First-principles data

[PET-MAD, harmonic, on a structure that the potential relaxed and DFT didn't] chalcostibite CuSbS₂ (remark: without LO-TO splitting): highest phonon wavenumber at q = 0 (without LO–TO splitting) = 327 cm^-1; vs expt.: CuSbS2 (chalcostibite, Pnma): highest zone-centre phonon 335 cm⁻¹ (film, Raman)
[r²SCAN+rVV10] galena (PbS) (Fm-3m): ε_s = 193.0; vs expt.: static permittivity 175 (cubic)
[HSE06+D3] cubic IrHo (Pm-3m): E_form = -1.01 eV atom⁻¹; vs expt.: formation enthalpy -161 kJ/mol (298 K, high temperature calorimetry)
[vdW-DF2] B1 CrN (remark: without LO-TO splitting): highest phonon wavenumber at q = 0 (without LO–TO splitting) = 495 cm^-1; vs expt.: CrN (Fm-3m): highest zone-centre phonon 403 cm⁻¹ (film, 300 K, far-infrared ellipsometry)
[optB86b-vdW] orthorhombic SnCaO₃ (Pnma): B_0 = 152 GPa; vs expt.: bulk modulus 166 GPa (powder, ultrasonic interferometry)
[r²SCAN0] wurtz-stannite CdLi₂GeS₄: E_form = -1.06 eV atom⁻¹
[r²SCAN] Ni3V2O8 (Cmce): V/N = 10.5 Å3/atom; vs expt.: volume 10.70 Å³/atom (299 K, diffraction)
[RPBE] Re2C (P63/mmc): G_iso = 259 GPa, polycrystalline Young's modulus E = 636 GPa, isotropic Poisson's ratio = 0.227, C11 = 705 GPa, C12 = 214 GPa, C13 = 193 GPa
[HSE06] monoclinic Pb₃BiP₃O₁₂ (Cc), at the r2SCAN geometry: calculated minimum direct energy gap = 5.11 eV
[r²SCAN] defect chalcopyrite HgIn2Te4 (I-4): V/N = 36.2 Å3/atom; vs expt.: volume 33.81 Å³/atom (diffraction)
[r²SCANh] monoclinic In₂Na₂GeS₆ (Cc): E_form = -0.95 eV atom⁻¹
[revPBE] tetragonal NiLaO₂ (P4/mmm): V/N = 13.6 Å3/atom
[SCAN] rock-salt ZrC (Fm-3m): E_form = -0.99 eV atom⁻¹; vs expt.: formation enthalpy -45 kcal/mol, or -0.976 eV/atom (298 K)
[revPBE] cubic KF (Fm-3m): calculated bandgap = 5.91 eV; vs expt.: band gap 10.8 eV
[r²SCAN with spin-orbit coupling] sulvanite Cu3NbS4 (P-43m), on the r2SCAN structure: calculated bandgap = 1.79 eV
[PBE] orthorhombic Cd₂SiO₄ (Fddd): V/N = 13.0 Å3/atom
[PBE] face-centered cubic Ir: G_iso = 221 GPa, polycrystalline Young's modulus E = 548 GPa, isotropic Poisson's ratio = 0.239, C11 = 586 GPa, C12 = 232 GPa, C13 = 232 GPa; vs expt.: shear modulus 210 GPa (fcc, 293 K), Young's modulus 510 GPa (in tension), Poisson's ratio 0.26, C11 600 GPa (fcc, 298 K, adiabatic), C12 242 GPa (fcc, 298 K)
[r²SCAN, at 300 K with vibrations] HoPO4 (I41/amd): V/N = 11.8 Å3/atom; vs expt.: volume 11.86 Å³/atom (diffraction)
[HSEsol] hexagonal La₅Ge₃ (P6₃/mcm): total magnetic moment per atom = 0.18 μB/atom
[r²SCAN+rVV10] FeB-type MnB (Pnma): spin moment per Mn atom = 2.14 Bohr magnetons
[r²SCAN] tetragonal Heusler SnFeRh₂: V/N = 14.9 Å3/atom
[HSE06] jacobsite (Fe₂MnO₄), using the r2SCAN+U-optimized structure: calculated minimum direct energy gap = 1.63 eV
[r²SCAN] monoclinic RhSi (P2₁/c): V/N = 13.2 Å3/atom; vs expt.: volume 13.04 Å³/atom (diffraction)
[HSE06+D3] L21 SnTiPd₂: V/N = 15.6 Å3/atom